| Compound | Symmetry | Case | Theory | Remark | Result | experiment |
|---|---|---|---|---|---|---|
| Sr$_{2}$ZrPbO$_{6}$ | P4/mbm | - | SevenNet-0 (machine-learned potential) | - | mean atomic volume 14.9 Å³/atom | - |
| WMo | Cmmm | (0 1 0) facet, 8.9 Å thick film | PBE | doubtful: it includes the strain energy of another functional's geometry | surface formation energy 3.02 J m⁻² | - |
| In3Al3SbP3As2 | Cm | - | PBE | - | formation energy per atom -0.34 eV/atom | - |
| Hf$_{2}$ZrTi$_{3}$C$_{2}$N$_{4}$ | Amm2 | - | PET-OMat-S (machine-learned potential) | - | mean atomic volume 11.1 Å³/atom | - |
| AgBiS | Pnma | (0 1 0) facet, 8.8 Å thick film | vdW-DF | doubtful: it includes the strain energy of another functional's geometry | surface formation energy 0.36 J m⁻² | - |
| ScGaN$_{2}$ | P3m1 | (11$\bar{2}$0) facet, 6.7 Å thick film | LDA | - | IP 4.73 eV | - |
| NiAl$_{2}$ | Immm | (0 0 1) facet, 16.0 Å thick film | PBEsol | - | work function Φ 4.15 eV | - |
| δ′-Ti$_{2}$N | - | substitutional phosphorus on the nitrogen site (PN), 1-in-10 replacement | r²SCAN | - | near-Fermi-level density of states (DOS, window half-width ≈ 0.4 eV) 0.474 states/eV per atom | - |
| 3R-MoS$_{2}$ | R3m | isolated sheet, N = 2 layers | r²SCAN+rVV10 | doubtful | IP 5.62 eV | MoS2 (2H monolayer, P63/mmc): ionisation energy = 6.02 eV (monolayer, UPS) |
| BaNiS$_{2}$ | P4/nmm | (1 0 0) facet, 6.5 Å thick film | r²SCAN | - | work function Φ 3.96 eV | - |
| SnGe$_{3}$ | P$\bar{4}$m2 | neutral tin on the germanium site (SnGe) (next to 4 Ge), 32-atom cell, Ge-rich growth conditions | rev-vdW-DF2 | doubtful: it includes the strain energy of another functional's geometry | E$_{form}$ -0.03 eV | - |
| LN-type ZnSnO$_{3}$ | - | substitutional copper on the zinc site (CuZn), 1-in-8 replacement | PBEsol | - | cell length a 5.283 Å; unit cell dimension c 14.02 Å; average distance from the impurity site to the 3 nearest atoms 2.030 Å; ΔV/V (per-atom volumes) -0.150 % | - |
| Sn$_{3}$WO$_{8}$ | Immm | - | LDA | doubtful: it includes the strain energy of another functional's geometry | formation energy per atom -2.06 eV/atom | - |
| CdHg$_{2}$Te$_{3}$ | - | (010)-oriented slab, around 14 Å thick, {110} surface in the parent cubic setting, substitutional Se on the outermost Te sites | PBEsol | - | E$_{vac}$ − E$_{CBM}$ 4.80 eV | - |
| In$_{2}$GaAlN$_{4}$ | P3m1 | - | LDA | - | calculated largest gap near E$_{F}$ 0.424 eV; calculated energy of the lowest unoccupied state relative to the highest occupied state 0.424 eV | - |
| Na$_{3}$CoF$_{6}$ | Fm$\bar{3}$m | - | PBEsol | - | formation energy per atom -2.30 eV/atom | - |